First-principles data

Formula & Symmetry & Case & Functional & Remark & Result & measured \\
\hline
Si$_{3}$Ge$_{2}$Sn & Imm2 & ε$_{biax}$ = +1% in the (001) plane & PET-OMat-S (machine-learned potential) & - & energy relative to the unstrained cell 1.530 meV/atom; mean in-plane stress, positive in tension 1.024 GPa & - \\
lonsdaleite germanium & - & ε$_{biax}$ = -1.6% in the (10-10) plane & LDA & - & energy relative to the unstrained cell 5.948 meV/atom; mean in-plane stress, positive in tension -2.628 GPa & - \\
Ge$_{2}$SnN$_{4}$ & R3m & - & PET-OMat-S (machine-learned potential) & - & volume 11.4 Å³/atom & - \\
GaAl$_{3}$O$_{6}$ & R3 & - & PBEsol & - & calculated band gap 4.77 eV & GaAl3O6 (alloy, R-3c): band gap = 7.88 eV (film, XPS energy-loss onset) \\
PbBi2Se4 & - & sheet & HSE06@PBE & - & ionization energy 6.24 eV & - \\
MgCdZnTe3 & P3m1 & - & PBEsol & - & elastic constant C13 27.86 GPa; elastic constant C33 73.68 GPa; elastic constant C44 12.47 GPa; Poisson's ratio (Hill average) 0.338; longitudinal speed of sound in a polycrystal 3.479 km/s; transverse speed of sound in a polycrystal 1.721 km/s & - \\
CdZnSeTe & P3m1 & - & PBEsol & - & bulk modulus 51 GPa & - \\
Co$_{6}$TiGe$_{6}$ & P6/mmm & - & PBEsol & - & lattice constant a 4.961 Å; lattice constant c 7.643 Å; density 8.534 g/cm³; mean distance to the nearest neighbour 2.421 Å; shortest distance from Ti to its first shell of neighbours 2.550 Å; longest distance from Ti to its first shell of neighbours 3.125 Å & - \\
MgPbSSe & P4/mmm & - & SevenNet-l3i5 (machine-learned potential) & - & elastic constant C44 21.86 GPa; Poisson's ratio (Hill average) 0.281; longitudinal speed of sound in a polycrystal 4.110 km/s; transverse speed of sound in a polycrystal 2.268 km/s; elastic Debye temperature 258.7 K & - \\
ZrCe$_{3}$O$_{8}$ & C2/c & - & PBEsol & - & energy of formation -3.52 eV/atom & - \\
Pt$_{4}$GeSi$_{3}$ & Cmc2$_{1}$ & ε$_{biax}$ = -0.5% in the (001) plane & PBEsol & - & calculated band gap 0.00 eV & - \\
GaInO$_{3}$ & Cm & +1.5% uniaxial strain parallel to [010] & PET-OMAD-S (machine-learned potential) & - & volume 12.1 Å³/atom & unstrained GaInO3 (P63/mmc): volume = 11.42 Å³/atom (diffraction) \\
TiZrHfN$_{3}$ & P3m1 & - & PBEsol & - & volume 10.8 Å³/atom & - \\
titanium(IV) oxide & P3$_{2}$21 & - & Buckingham (force field) & - & lowest optical phonon at the zone centre (negative if imaginary) 55.95 cm⁻¹ & - \\
CuSnCdO$_{3}$ & Pmm2 & - & revTPSS & - & density of states within about 0.4 eV of the Fermi level 0.194 states/eV per atom & - \\
O$_{3}$Br & - & two-dimensional crystal & HSE06@PBE & - & electron affinity 6.83 eV & - \\
Hg$_{2}$SSe & Cm & - & PET-MAD-S 1.6 (machine-learned potential) & - & energy of formation -0.24 eV/atom & - \\
MnCrNb$_{2}$P$_{2}$ & Pmn2$_{1}$ & sheared by +4.5% between the [100] and [010] axes & PBEsol & - & density of states within about 0.4 eV of the Fermi level 0.753 states/eV per atom; spin polarisation near the Fermi level -16.10 %; largest spin moment on one atom 1.533 μB; energy relative to the unstrained cell 13.20 meV/atom; shear stress 7.144 GPa & - \\
chalcopyrite magnesium silicon nitride & I-42d & - & MS2 & - & calculated smallest direct gap 4.024 eV & MgSiN2 (Pna21): smallest direct gap = 6.35 eV (film, optical transmittance) \\
ZrSr$_{2}$GeO$_{6}$ & Amm2 & - & r²SCAN+rVV10 & - & calculated band gap 3.18 eV & - \\
TiSnBa$_{2}$O$_{6}$ & P4mm & - & PBE+U & - & calculated band gap 2.10 eV & - \\
Y$_{3}$SiN$_{4}$Br & P-43m & sheared by +4.5% between the [110] and [001] axes & PBE & doubtful: the result may have an error that comes from the set-up or the analysis & hole mass (harmonic mean over directions) 1.290 m_e & - \\
CuSiP$_{2}$ & I-42d & - & PBE & - & density of states within about 0.2 eV of the Fermi level 0.564 states/eV per atom & - \\
Ag2NiAl & P3m1 & at 2.5 GPa & r²SCAN & - & lattice constant a 2.821 Å; lattice constant c 8.508 Å; density 8.538 g/cm³; mean distance to the nearest neighbour 2.551 Å; mean distance from the Ni site to its 3 nearest neighbours 2.383 Å & - \\
rock-salt caesium fluoride & Fm-3m & - & PBE0@PBE & - & calculated band gap 8.28 eV & band gap = 9.9 eV (rocksalt) \\
lithium fluoride & Fm-3m & at 20 GPa & HSE06@PBE & - & calculated smallest direct gap 13.54 eV & LiF (Fm-3m) at ambient pressure: band gap = 13.7 eV (single crystal, direct) \\
HfAl$_{2}$PbO$_{6}$ & R32 & - & r²SCAN & - & calculated band gap 2.81 eV & - \\
Al$_{2}$GaIn$_{2}$P$_{5}$ & R3m & +3.6% uniaxial strain parallel to [1-100] & PBEsol & - & lowest optical phonon at the zone centre (negative if imaginary) 41.59 cm⁻¹ & - \\
Mn$_{2}$CaSb$_{2}$ & P-3m1 & - & HSE06 & - & calculated band gap 0.86 eV & - \\
scandium orthoaluminate & R32 & +2.4% uniaxial strain parallel to [0001] & PET-OMat-S (machine-learned potential) & - & volume 10.5 Å³/atom & unstrained ScAlO3 (Pnma): volume = 9.30 Å³/atom (293 K, diffraction) \\
lead(II) zirconate & I4/mcm & - & LDA & - & calculated band gap 2.00 eV & - \\
tantalum disulphide & - & two-dimensional crystal & PBE & - & density of states within about 0.2 eV of the Fermi level 0.736 states/eV per atom; mean in-plane Young's modulus of the sheet 103.3 N/m & - \\